Q: What does DFT-r2SCAN give for LaZnGa3 (I4mm, #107) (remark: doubtful)?
A: The Drude plasma energy (along c) is 2.861 eV.

Task: estimate the SevenNet-l3i5 (machine-learned potential) result for BaGa2B2O7 (R32, #155).
Answer: volume 16.1 Å³/atom
Experimentally, BaGa2B2O7 (Cmcm) has a volume of 12.36 Å³/atom (diffraction).

Task: estimate the DFT-r2SCAN result for BaCdO2 (P3121, #152).
Answer: lowest optical phonon at the zone centre (negative if imaginary) 24.99 cm⁻¹, mean electronic relative permittivity 4.090, long-wavelength refractive index (mean over directions) 2.022 and birefringence (extraordinary less ordinary index) -0.006

Q: What does r2SCAN+rVV10 give for Fe6MnPdB4 (Amm2, #38)?
A: The formation energy is -0.19 eV/atom.